Computed values

mBEEF gives BaHgSbH (P4/nmm, #129) an average DOS within approximately ±0.2 eV of the Fermi level of 0.208 states/eV per atom. PET-MAD-S 1.6 (machine-learned potential) gives MgRhPdZn (F-43m, #216) a bulk modulus of 134 GPa. PET-OMat-S (machine-learned potential) gives Zr2MnCo6Sn3 (Immm) (remark: without LO-TO splitting) a highest phonon wavenumber at q = 0 (without LO–TO splitting) of 236 cm^-1. DFT-PBEsol predicts that BaMgSi3 (I-4m2) has an enthalpy of formation of -0.23 eV atom⁻¹. DFT-r2SCAN predicts that CaMg7O8 (P3m1, #156) has an enthalpy of formation of -2.85 eV atom⁻¹. SevenNet-0 (machine-learned potential) gives Ba2MgO2I2 (I4/mmm, #139) an atomic volume of 28.3 A^3/atom. DFT-PBEsol gives ScAgS2 (P-421m, #113) (remark: doubtful) a relative permittivity ε_r (electronic contribution, averaged over directions) of 11.00 and a static refractive index n(0) averaged over directions of 3.317. DFT-HSE06 gives Ba2SeH2 (P-3m1) a calculated minimum direct energy gap of 3.319 eV, a hole eff. mass (directional harmonic avg.) of 0.659 m₀, a G_Hill of 19.60 GPa, a VRH-averaged elastic modulus E of 48.96 GPa, a single-crystal elastic constant C11 of 55.53 GPa and a single-crystal elastic constant C12 of 17.23 GPa. DFT-r2SCAN predicts that MnIr2 (Cmmm) (remark: without LO-TO splitting) has a highest phonon wavenumber at q = 0 (without LO–TO splitting) of 260 cm^-1. DFT-HSE06 gives MgNb2Ni3 (P4/mmm) (+0.8% biaxial strain in the (001) plane) a lowest optical phonon frequency at Γ (imaginary shown as negative) of 94.07 cm^-1. EAM (force field) gives CuAl4 (R-3m, #166) a single-crystal elastic constant C44 of 29.84 GPa, a Voigt-Reuss-Hill Poisson ratio ν_VRH of 0.336, a polycrystalline P-wave velocity of 5.969 km/s, a polycrystalline transverse sound velocity of 2.967 km/s and a θ_D from the mean sound velocity of 395.5 K. DFT-r2SCAN gives KRb3Zn2Se4 (Cm, #8) an enthalpy of formation of -1.23 eV atom⁻¹. DFT-PBEsol gives NaLiMg2I6 (Cm) an atomic volume of 36.2 A^3/atom. DFT-HSE06 predicts that Sr2CoRuFe2Si4 (C222, #21) has an enthalpy of formation of -0.19 eV atom⁻¹. DFT-r2SCAN predicts that Ru2NiAl3 (P-3m1, #164) (+3% (0001) biaxial strain) has an average DOS within approximately ±0.2 eV of the Fermi level of 0.228 states/eV per atom, an E_strain of 29.57 meV atom⁻¹ and a mean in-plane stress σ_∥ (positive = tensile) of 11.83 GPa. DFT-PBEsol predicts that PdNiCl6 (R-3, #148) (remark: not the ground state) has an enthalpy of formation of -0.48 eV atom⁻¹. TPSS predicts that Y2ZrN3 (I4/mmm, #139) (remark: doubtful: it includes the strain energy of another functional's geometry) has an enthalpy of formation of -1.84 eV atom⁻¹. DFT-PBEsol predicts that Cd3HgSTe3 (P3m1, #156) has a G_Hill of 13.62 GPa, a VRH-averaged elastic modulus E of 37.04 GPa, a single-crystal elastic constant C11 of 62.54 GPa, a single-crystal elastic constant C12 of 36.83 GPa, a single-crystal elastic constant C13 of 31.24 GPa and a single-crystal elastic constant C33 of 73.65 GPa. DFT-r2SCAN predicts that iridium pernitride (P21/c, #14) (+0.75% [100] uniaxial strain) has an E_strain of 1.163 meV atom⁻¹ and a uniaxial tensile stress (negative in compression) of 5.396 GPa. DD-r2SCANH+SOC predicts that tetradymite (Bi2Te2S) (R-3m, #166) (-2% [11-20] uniaxial strain) has a calculated minimum direct energy gap of 0.210 eV. Measurements on unstrained Bi2Te2S (R-3m) find a band gap of 0.22 eV (polycrystal, from the Seebeck coefficient against temperature). DFT-PBEsol gives NaLiTa2S4 (P-3m1, #164) an atomic volume of 16.3 A^3/atom. DFT (LDA) gives Ni2GaSb (P-6m2, #187) (fixed Ni2SnSb cell) an average DOS within approximately ±0.2 eV of the Fermi level of 0.562 states/eV per atom and an average v_F of 6.157 10⁵ m/s. DFT-PBEsol predicts that TaAuNi2 (I4/mmm, #139) has a θ_D from the mean sound velocity of 299.1 K. DFT-r2SCAN predicts that ZrNiSi (P63mc, #186) (remark: doubtful) has a bulk resistivity at room temperature of 46.2 uOhm cm.